Computed values

| Crystal | Space group | Case | Method | Remark | Result | experiment |
|---|---|---|---|---|---|---|
| Co2NiSi6 | I4/mmm | - | DFT (PBEsol) | - | length of lattice vector a 3.766 angstrom; c lattice constant 15.98 angstrom; ρ 5.056 g cm⁻³; mean nearest-neighbour distance 2.293 angstrom; minimum interatomic distance 2.281 angstrom | - |
| pyrite-type RuO2 | - | - | DFT (PBEsol) | - | length of lattice vector a 4.819 angstrom; ρ 7.897 g cm⁻³; mean nearest-neighbour distance 1.973 angstrom; minimum interatomic distance 1.973 angstrom | a = 4.859 Å (time-of-flight neutron powder diffraction); RuO2 (tetragonal, P42/mnm): density 6970 kg/m³ (298 K) |
| MgSnSSe | R3m | - | DFT (LDA) | - | length of lattice vector a 3.918 angstrom; c lattice constant 19.45 angstrom; ρ 4.894 g cm⁻³; mean nearest-neighbour distance 2.714 angstrom; minimum interatomic distance 2.608 angstrom | - |
| CaZn2AsSb | P3m1 | - | DFT (PBEsol) | - | length of lattice vector a 4.270 angstrom; c lattice constant 7.150 angstrom | - |
| BiYO3 | P3m1 | - | DFT (PBE) | - | length of lattice vector a 3.766 angstrom; c lattice constant 6.050 angstrom; ρ 7.728 g cm⁻³; mean nearest-neighbour distance 2.331 angstrom; mean interatomic distance between yttrium and its 7 nearest neighbouring atoms 2.395 angstrom | - |
| Hf8C5 | R-3m | Ta substituting for Hf (3-fold site), 3.12% Ta | DFT (PBEsol) | - | length of lattice vector a 6.496 angstrom; c lattice constant 15.85 angstrom; mean distance between the dopant and its 3 nearest neighbours 2.171 angstrom; relative change in mean atomic volume -0.441 % | - |
| Zr3VC4 | Pm-3m | molybdenum at the vanadium position, on 1 of 4 sublattice sites | DFT (r2SCAN) | - | length of lattice vector a 4.602 angstrom; mean distance between the dopant and its 6 nearest neighbours 2.313 angstrom; relative change in mean atomic volume 0.284 % | - |
| CuInSe2 | R3m | - | DFT (PBEsol) | - | length of lattice vector a 4.075 angstrom; c lattice constant 19.99 angstrom | - |
| ordered Ta0.5Nb0.5W | P2/m | - | DFT (PBEsol) | - | length of lattice vector a 2.786 angstrom; lattice parameter b 4.521 angstrom; c lattice constant 5.306 angstrom | - |
| FeSb2 | Pnnm | - | DFT (PBEsol) | - | length of lattice vector a 5.774 angstrom; lattice parameter b 6.429 angstrom; c lattice constant 3.119 angstrom; ρ 8.588 g cm⁻³; mean nearest-neighbour distance 2.525 angstrom; minimum interatomic distance 2.525 angstrom | a = 5.825, b = 6.531, c = 3.195 Å (marcasite, X-ray diffraction, on the paper's own axes), density 8.27 g/cm³ (seinajokite, marcasite type) |
| hexagonal GeSb4Te7 | P-3m1 | - | r2SCAN+rVV10 | - | length of lattice vector a 4.275 angstrom; c lattice constant 24.15 angstrom | a = 4.24, c = 23.8 Å (hexagonal layered 12-layer stack, powder X-ray diffraction) |
| IrRhPt6 | P-6m2 | - | DFT (r2SCAN) | - | length of lattice vector a 5.464 angstrom; c lattice constant 4.658 angstrom | - |
| Sn2GeSiO8 | C2 | - | DFT (PBEsol) | - | length of lattice vector a 7.038 angstrom; lattice parameter b 7.025 angstrom; c lattice constant 7.668 angstrom | - |
| Na4Au2CSe | Amm2 | phosphorus at the selenium position, on 1 of 4 sublattice sites | DFT (PBEsol) | - | length of lattice vector a 6.189 angstrom; lattice parameter b 8.588 angstrom; c lattice constant 6.219 angstrom; mean distance between the dopant and its 6 nearest neighbours 2.739 angstrom; relative change in mean atomic volume 2.636 % | - |
| wolframite-type ScTaO4 | - | - | DFT (PBE) | - | length of lattice vector a 4.833 angstrom; lattice parameter b 5.749 angstrom; c lattice constant 5.147 angstrom; ρ 6.734 g cm⁻³; mean nearest-neighbour distance 1.965 angstrom; β (conventional cell) 91.36 ° | - |
| SnGeSi | P-3m1 | Ga substituting for Si, 1 in 8 | DFT (PBEsol) | - | length of lattice vector a 4.145 angstrom; c lattice constant 10.28 angstrom; mean distance between the dopant and its 4 nearest neighbours 2.476 angstrom; relative change in mean atomic volume 0.275 % | - |
| wurtzite ZnS | P63mc | selenium at the sulfur position, on 1 of 18 sublattice sites | DFT (PBE) | - | length of lattice vector a 3.863 angstrom; c lattice constant 6.334 angstrom; mean distance between the dopant and its 4 nearest neighbours 2.455 angstrom; relative change in mean atomic volume 0.878 % | - |
| Ge11Si3 | P1 | - | DFT (PBEsol) | - | length of lattice vector a 3.975 angstrom; lattice parameter b 6.880 angstrom; c lattice constant 11.91 angstrom | - |
| ordered AlP0.5As0.5 | P-4m2 | tin at the arsenic position, on 1 of 8 sublattice sites | DFT (PBE) | - | length of lattice vector a 3.988 angstrom; c lattice constant 5.671 angstrom; mean distance between the dopant and its 4 nearest neighbours 2.611 angstrom; relative change in mean atomic volume 1.773 % | - |
| litharge (PbO) | - | - | rev-vdW-DF2 | - | length of lattice vector a 4.033 angstrom; c lattice constant 5.038 angstrom; ρ 9.047 g cm⁻³; mean nearest-neighbour distance 2.341 angstrom; average spacing between neighboring layers 5.038 angstrom | a = 3.99 Å (red, tetragonal, X-ray diffraction), density 9350 kg/m³ (red, 298 K) |
| HfTi5N6 | P2/m | Pb substituting for Ti (site 3 of 3), 20% Pb | DFT (PBEsol) | - | length of lattice vector a 5.633 angstrom; lattice parameter b 3.052 angstrom; c lattice constant 7.634 angstrom; mean distance between the dopant and its 6 nearest neighbours 2.445 angstrom; relative change in mean atomic volume 12.94 % | - |
| alpha-MgSO4 | - | - | DFT (r2SCAN) | - | length of lattice vector a 5.171 angstrom; lattice parameter b 7.875 angstrom; c lattice constant 6.426 angstrom | a = 5.169, b = 7.868, c = 6.467 Å (4.2 K, neutron powder diffraction, on the paper's own axes) |
| BaNi2As2 | C2/m | - | DFT (PBE) | - | length of lattice vector a 12.33 angstrom; lattice parameter b 4.180 angstrom; c lattice constant 4.209 angstrom; ρ 6.564 g cm⁻³; mean nearest-neighbour distance 2.568 angstrom; β (conventional cell) 109.4 ° | - |
| Cd4SSe2Te | Pm | arsenic at the selenium position (site 2 of 2), +2.25% biaxial strain in the (010) plane ({11-20} of the parent hexagonal lattice), 25% As doping | DFT (PBEsol) | - | length of lattice vector a 7.214 angstrom; lattice parameter b 4.137 angstrom; c lattice constant 7.662 angstrom; mean distance between the dopant and its 4 nearest neighbours 2.580 angstrom; relative change in mean atomic volume -2.197 % | - |
| MoWTe2Se2 | P3m1 | - | rev-vdW-DF2 | - | length of lattice vector a 3.418 angstrom; c lattice constant 13.53 angstrom | - |
| zeta-Nb4C3 | - | boron at the carbon position (site 2 of 2), on 1 of 12 sublattice sites | DFT (PBEsol) | - | length of lattice vector a 3.124 angstrom; c lattice constant 30.51 angstrom; mean distance between the dopant and its 6 nearest neighbours 2.256 angstrom; relative change in mean atomic volume 0.524 % | - |
| NbWTe4 | P-6m2 | tantalum at the niobium position, 25% Ta doping | rev-vdW-DF2 | doubtful: the cells may differ in a second way, such as a distortion that only some of them made, so their differences needn't come from the stated change | length of lattice vector a 3.601 angstrom; c lattice constant 13.94 angstrom; mean distance between the dopant and its 6 nearest neighbours 2.781 angstrom; relative change in mean atomic volume 0.344 % | - |
| InGa4AlSb6 | P3m1 | Si substituting for Ga (site 3 of 4), 1 in 12 | DFT (PBEsol) | - | length of lattice vector a 4.407 angstrom; c lattice constant 21.30 angstrom; mean distance between the dopant and its 4 nearest neighbours 2.651 angstrom; relative change in mean atomic volume 0.347 % | - |
| Ti3Co2NiSi3 | Amm2 | - | DFT (PBE) | - | length of lattice vector a 3.703 angstrom; lattice parameter b 10.44 angstrom; c lattice constant 6.075 angstrom; ρ 5.718 g cm⁻³; mean nearest-neighbour distance 2.415 angstrom; minimum interatomic distance 2.326 angstrom | - |
| TaWO4 | Cmmm | chlorine at the oxygen position (next to 1 Ta and 2 W), 12.5% Cl doping | DFT (PBEsol) | doubtful: the cells may differ in a second way, such as a distortion that only some of them made, so their differences needn't come from the stated change | length of lattice vector a 6.882 angstrom; lattice parameter b 7.405 angstrom; c lattice constant 2.896 angstrom; relative change in mean atomic volume 8.336 % | - |
| PdFe | R-3m | - | DFT (PBE) | - | length of lattice vector a 2.720 angstrom; c lattice constant 13.04 angstrom | - |
| ordered Mg0.2Zn0.8O | R3m | gallium at the zinc position (site 4 of 4), on 1 of 12 sublattice sites | DFT (PBE) | - | length of lattice vector a 3.282 angstrom; c lattice constant 40.00 angstrom; mean distance between the dopant and its 4 nearest neighbours 1.919 angstrom; relative change in mean atomic volume 0.707 % | - |